First-principles data

Crystal & Space group & System & Method & Remark & Mean atomic volume [Å³/atom] & expt. \\
\hline
GaZnCuIr & I$\bar{4}$m2 & biaxial ε$_{∥}$ = +1.2%, (001) plane & PET-OMat-S (machine-learned potential) & - & 13.8 & - \\
Nb$_{5}$Te$_{2}$ & I4/mmm & biaxial ε$_{∥}$ = +2%, (001) plane & rev-vdW-DF2 & - & 21.4 & - \\
PtCoFe & P6$_{3}$/mmc & under 1.5 GPa pressure & MACE-MPA-0 (machine-learned potential) & - & 13.0 & - \\
TiAg$_{2}$K$_{2}$Se$_{4}$ & C222 & - & rSCAN & - & 27.9 & - \\
Al$_{4}$As$_{3}$Sb & R3m & - & DFT-r2SCAN & - & 24.5 & - \\
Bi$_{2}$NiU & P4/nmm & - & BEEF-vdW & not the ground state & 24.8 & - \\
Sr2UNiO6 & Fm-3m & - & DFT-HSE06 & - & 13.7 & - \\
CoV$_{3}$N$_{2}$ & P6$_{3}$/mmc & - & SevenNet-0 (machine-learned potential) & - & 9.9 & - \\
CdNaF$_{3}$ & R3c & uniaxial strain ε = +2% along [11$\bar{2}$0] & SevenNet-l3i5 (machine-learned potential) & - & 15.1 & - \\
TiWCo2Si4 & P2/m & - & DFT-r2SCAN & - & 13.0 & - \\
Y$_{4}$Sb$_{3}$S & Pmm2 & biaxial ε$_{∥}$ = +1%, (100) plane & MACE-MPA-0 (machine-learned potential) & - & 29.4 & - \\
C20F18 & C2 & - & rVV10 & - & 11.2 & - \\
SnCdMg$_{4}$S$_{6}$ & P2/m & - & DFT-r2SCAN & - & 19.3 & - \\
C$_{4}$H$_{11}$NO$_{2}$S & Pmn2$_{1}$ & - & HSE06+D3 & - & 8.5 & volume = 8.89 Å³/atom (100 K, diffraction) \\
HgCdOTe & P$\bar{4}$ & biaxial ε$_{∥}$ = -1.5%, (001) plane & MACE-MPA-0+D3(BJ) (machine-learned potential) & - & 24.3 & - \\
Al$_{3}$PdSr & I4mm & - & PET-OMat-S (machine-learned potential) & - & 21.2 & - \\
Fe$_{5}$Si$_{7}$ & I4mm & biaxial ε$_{∥}$ = -3%, (001) plane & SevenNet-l3i5 (machine-learned potential) & - & 12.4 & - \\
TaScS$_{4}$ & P2/m & - & rVV10 & - & 21.5 & - \\
Ag$_{2}$Mn$_{3}$Ir & Pm & biaxial ε$_{∥}$ = -2%, (001) plane & DFT-r2SCAN & - & 15.4 & - \\
MoCo$_{4}$Ta$_{5}$ & P4/mmm & - & r2SCAN+rVV10 & - & 14.4 & - \\
HfS$_{3}$ (hafnium trisulfide) & P2$_{1}$/m & uniaxial strain ε = +1.5% along [100] & r2SCAN+D3(BJ) & - & 20.4 & - \\
Sr$_{3}$Pb$_{3}$N$_{2}$Bi$_{2}$ & P$\bar{3}$m1 & under 2 GPa pressure & DFT-r2SCAN & - & 26.8 & - \\
Ag$_{2}$Sr$_{2}$PSb & P$\bar{6}$m2 & biaxial ε$_{∥}$ = +1.5%, (10$\bar{1}$0) plane & PET-OMAD-S (machine-learned potential) & - & 25.7 & - \\
NbVO$_{4}$ & I$\bar{4}$m2 & - & DFT-r2SCAN & - & 12.2 & - \\